DFT results

La2LuAlO6 (space group C2/m) by SevenNet-0 (machine-learned potential) (remark: doubtful: the cell and its end members may not have kept one structure) => energy of mixing from LaAlO3 and LaLuO3 in the Imma structure 33.56 meV/atom
BaZrTe6 (space group Amm2) by vdW-DF-cx => density of states within about 0.2 eV of the Fermi level 0.390 states/eV per atom
TaS₂ (space group R3̄m, #166), sheet, 2-layer by WC => density of states within about 0.2 eV of the Fermi level 0.486 states/eV per atom
HfNF (100) (space group Pmn2₁, #31), 6.6 Å slab by DFT (PBEsol) => electron affinity 2.77 eV
AgSe (110) (space group F4̄3m, #216), 6.2 Å slab by DFT (PBEsol) => mean distance to the nearest neighbour 2.494 Å, distance between the film's outermost nuclei 4.577 Å, shortest distance between two atoms 2.476 Å
WMoS₄ (space group Cm, #8) by optB88-vdW => computed smallest direct gap 1.437 eV [experiment: Mo0.5W0.5S2 (alloy, 2H, P63/mmc): smallest direct gap = 1.94 eV (80 K, reflectance spectroscopy)]
AuAl (space group P2₁/m, #11) by DFT (PBE) => shortest distance between two atoms 2.624 Å
ZrSSe (space group C2/m, #12) by DFT (LDA) => mean electron effective mass 0.57 electron masses
AgNiAl (space group I4mm), (110) surface, 6.4 Å film by DFT (PBE) => mean distance to the nearest neighbour 2.495 Å, distance between the film's outermost nuclei 4.367 Å, shortest distance between two atoms 2.319 Å
CuInSe2 (space group R3m), (11-20) surface, 4.1 Å film by PET-OMat-S (machine-learned potential) => surface energy 0.22 J/m²
WGeSi (110) (space group I4mm, #107), 4.6 Å slab by DFT (PBE) => surface energy 1.87 J/m²
HfZr₃O₈ (space group Pmm2, #25) by SCAN => computed widest gap near the Fermi level 4.650 eV, computed gap between filled and empty levels 4.650 eV
KNbS₂ (112̄0) (space group P6₃/mmc, #194), 6.8 Å slab by DFT (PBE) => electron affinity 1.98 eV
Zn₂CdS₃ (space group Cmc2₁, #36) by DFT (PBEsol) => volume 20.9 Å³ per atom
FePd (space group R-3m) by DFT (PBEsol) => lattice constant a 2.674 Å, lattice constant c 12.86 Å, density 10.15 g/cm³, mean distance to the nearest neighbour 2.641 Å, shortest distance between two atoms 2.641 Å
Ga₄SbAs₂P (space group P4̄2m, #111) by DFT (r2SCAN) => hole mass (harmonic mean over directions) 0.116 m_e, highest zone-centre vibration of the computed cell 328.5 cm⁻¹, energy of mixing from Ga4As3P and Ga4Sb3P in the P-43m structure 22.93 meV/atom
SrZnNF (100) (space group P4/nmm, #129), 5.5 Å slab by AM05 => electron affinity 2.21 eV
ZrSiO₄ (100) (space group I4̄m2, #119), 7.4 Å slab by HSE06@PBE => computed band gap 4.91 eV [experiment: bulk ZrSiO4 (amorphous): band gap = 6.0 eV]
ZnO (space group F4̄3m, #216), Cu substituting for Zn (CuZn), site fraction 1/16 by DFT (PBEsol) => computed widest gap near the Fermi level 0.338 eV, computed gap between filled and empty levels 0.000 eV [experiment: undoped ZnO (zinc blende, F-43m): band gap = 3.27 eV]
GeSiO₄ (110) (space group I4₁md, #109), 8.6 Å slab by DFT (PBE) => ionization potential 8.42 eV
ZnSnN₂ (112̄0) (space group P6̄m2, #187), 3.7 Å slab by DFT (PBE) => mean distance to the nearest neighbour 2.036 Å, distance between the film's outermost nuclei 2.024 Å, shortest distance between two atoms 1.996 Å
GeC (space group R-3m), (11-20) surface, 13.0 Å film by DFT (LDA) => work function 4.70 eV
PdNiSi (space group P31m) by DFT (LDA) => lattice constant a 6.002 Å, lattice constant c 3.459 Å
ferroelectric NaNO₂, P substituting for O (PO), site fraction 1/16 by DFT (r2SCAN) => lattice constant a 3.540 Å, lattice constant b 5.490 Å, lattice constant c 5.616 Å, mean distance from the doped site to its nearest neighbour 1.564 Å, change in volume per atom 6.604 %